{"compound": "YB3O6", "space_group": "Ibam", "method": "r2SCAN", "volume [Å³ per atom]": 9.8}
{"compound": "NaCdBi", "space_group": "F-43m", "method": "r2SCAN", "volume [Å³ per atom]": 28.9}
{"compound": "TbGaSb2", "space_group": "C2221", "method": "r2SCAN+rVV10", "volume [Å³ per atom]": 25.2}
{"compound": "claudetite (diarsenic trioxide)", "method": "r2SCAN+D4", "volume [Å³ per atom]": 15.5, "observed": "volume 15.30 Å³/atom (diffraction)"}
{"compound": "cubic silver niobium oxide", "method": "HSE06", "volume [Å³ per atom]": 12.3, "observed": "AgNbO3 (Pbcm): volume 12.15 Å³/atom (292 K, diffraction)"}
{"compound": "LuMgIn", "space_group": "P-62m", "method": "r2SCAN", "volume [Å³ per atom]": 24.1}
{"compound": "sodium azide (NaN3)", "space_group": "P6/mmm", "method": "r2SCAN", "volume [Å³ per atom]": 18.7}
{"compound": "Hg2InSe3I", "space_group": "P21", "method": "r2SCAN", "volume [Å³ per atom]": 31.7}
{"compound": "Na11Li2Bi", "space_group": "P4/mmm", "method": "r2SCAN", "volume [Å³ per atom]": 33.9}
{"compound": "Li4C2H3", "space_group": "P-6m2", "method": "r2SCAN", "volume [Å³ per atom]": 7.0}
{"compound": "ZrNiH4", "space_group": "I41/a", "method": "r2SCAN+rVV10", "volume [Å³ per atom]": 7.8}
{"compound": "LaFe2Ge2", "space_group": "I4/mmm", "method": "r2SCAN+rVV10", "volume [Å³ per atom]": 18.1}